{"formula": "Zr3TiCo4Ge4", "sg": "Pm", "xc": "r²SCAN", "V/N [Å^3/atom]": 15}
{"formula": "AuSb2F12", "sg": "P-1", "case": "neutral F vacancy (site 4 of 6), 30-atom cell", "xc": "rVV10", "remark": "doubtful: the average over energy may be far from the value at the Fermi level itself, and can even change the other way", "electronic density of states near the Fermi level (within about 0.4 eV) [states/eV per atom]": 0.212}
{"formula": "ordered K2.5Li0.5Sb (10-10) surface", "sg": "R-3m", "case": "t_film = 8.6 Å", "xc": "HISS", "remark": "doubtful: it includes the strain energy of another functional's geometry", "surface energy per unit area [J m⁻²]": 0.4}
{"formula": "Ba3As", "sg": "R-3m", "case": "(11-20) surface, 6.9 Å film", "xc": "HSE12s", "remark": "doubtful: it includes the strain energy of another functional's geometry", "surface energy per unit area [J m⁻²]": 0.4}
{"formula": "CaCu2Ga4Y (110) surface", "sg": "Amm2", "case": "t_film = 3.6 Å", "xc": "PBEsol", "E_vac − E_F [eV]": 3.2}
{"formula": "L12 NbRu3", "xc": "WC", "electronic density of states near the Fermi level (within about 0.4 eV) [states/eV per atom]": 1.122}
{"formula": "AuSn4 (110) surface", "sg": "I41/a", "case": "t_film = 8.8 Å", "xc": "LDA", "E_vac − E_F [eV]": 4.2}
{"formula": "CuNbPd6", "sg": "P4/mmm", "case": "neutral Cu-on-Nb antisite (Cu_Nb), 32-atom host supercell, chemical potentials taken from the elemental phases", "xc": "N12", "remark": "doubtful: it includes the strain energy of another functional's geometry", "formation enthalpy [eV]": 1.9}
{"formula": "Co2Fe2Ni3Pt", "sg": "Pmm2", "case": "neutral interstitial O (O_i), 32-atom host supercell, chemical potentials taken from the elemental phases", "xc": "PBEsol", "formation enthalpy [eV]": -0.1}
{"formula": "Nb2O5", "sg": "C2/m", "xc": "PBEsol+SOC", "remark": "doubtful: a label or description may not fit the structure that was computed", "electron effective mass m* [m0]": 0.72, "measured": "Nb2O5 (α): electron mass 4 m_e (oxygen-deficient, n-type, Seebeck effect)"}
{"formula": "InLa3Mg3Pd2 (10-10) surface", "sg": "P-62m", "case": "t_film = 6.5 Å", "xc": "r²SCAN", "E_vac − E_F [eV]": 2.7}
{"formula": "AgAu4 (110) surface", "sg": "C2/m", "case": "t_film = 3.4 Å", "xc": "HSE06", "remark": "doubtful: it includes the strain energy of another functional's geometry", "surface energy per unit area [J m⁻²]": 1.1}
{"formula": "rutile-type PdF2", "sg": "P42/mnm", "xc": "r²SCAN", "V/N [Å^3/atom]": 13, "measured": "volume 13.64 Å³/atom (diffraction)"}
{"formula": "Rh5Pt2", "sg": "I4/mmm", "case": "neutral Rh vacancy (site 3 of 3), 35-atom cell", "xc": "PBEsol", "electronic density of states near the Fermi level (within about 0.4 eV) [states/eV per atom]": 1.425}
{"formula": "LaZnIn", "sg": "P31m", "case": "Ga substituting for Zn (next to 3 In and 6 La), 1 in 9", "xc": "r2SCAN+D3(BJ)-ATM", "substitution energy [eV]": -0.6}
{"formula": "HfIr2Mn (110) surface", "sg": "Fm-3m", "case": "t_film = 4.4 Å", "xc": "PBEsol", "net spin moment [Bohr magnetons per atom]": 1.0}